Calculations on MgCd2Zn3O6 in P31m with r2SCAN+D3(BJ)-ATM yield a volume of 13.1 Å³ per atom.
Calculations on LuGaO₃ in R3c with r²SCAN yield a mean electron effective mass of 0.39 electron masses.
With HSE06@PBE, we obtain for a (11-20)-oriented InGaS₃ surface in R3c (6.4 Å thin film) a calculated band gap of 2.04 eV. In the lab, bulk InGaS3 (P61) shows a band gap of 2.73 eV (imaging spectroscopic ellipsometry).
Calculations on the (100) surface of SnSiO4 in C2 (9.9 Å film) with PBE+D3 (remark: doubtful: the gap is so narrow that the bands may be crossed or inverted) yield a calculated smallest direct gap of 0.021 eV.
Calculations on ordered Al₀.₇₅In₀.₂₅ in Pm-3m with revPBE yield a density of states within about 0.4 eV of the Fermi level of 0.448 states/eV per atom and an energy of mixing from Al and In in the Fm-3m structure of 177.1 meV/atom.
With revPBE+D3(BJ), we obtain for the (110) surface of Na2Te in Fm-3m (10.4 Å film) a calculated band gap of 2.21 eV.
With PET-OMAD-S (machine-learned potential), we obtain for Pd₅PtGe₃ in Amm2 a shear modulus (Hill average) of 37.31 GPa, a Young's modulus (Hill average) of 104.4 GPa, a highest zone-centre vibration of the computed cell of 243.7 cm⁻¹ and an energy of mixing from Pd2Ge and Pt2Ge in the P-62m structure of -0.031 meV/atom.
With r²SCAN, we obtain for a (11-20)-oriented ordered Hf₀.₅Zr₀.₅C surface in P-6m2 (5.0 Å thin film) (remark: doubtful) a density of states within about 0.2 eV of the Fermi level of 0.596 states/eV per atom.
With r2SCAN+D3(BJ), we obtain for a neutral Te vacancy (V_Te) (site 2 of 6) in BiSb₃Te₆ in Cm (30-atom supercell) a mean outward shift of the defect site's first shell of neighbours of -0.089 Å and a largest shift of a host atom of 0.355 Å.
With DFT-LDA, we obtain for a neutral P antisite on the In site (P_In) in cubic indium(III) phosphide in F-43m (32-atom supercell) a mean outward shift of the defect site's first shell of neighbours of -0.113 Å and a largest shift of a host atom of 0.113 Å.
With DFT-LDA, we obtain for a neutral Hf vacancy (V_Hf) (site 2 of 2) in ordered Hf₀.₇₅Zr₀.₂₅O₂ in I-42m (24-atom supercell) a net spin moment of the cell of 4 μB and a largest spin moment on one atom of 0.386 μB.
Calculations on a (001)-oriented anatase-type zirconium dioxide surface (10.8 Å thin film) with HSE06@PBE yield a calculated band gap of 5.09 eV. When bulk ZrO2 (phase not stated) is measured, the band gap is 5.8 eV.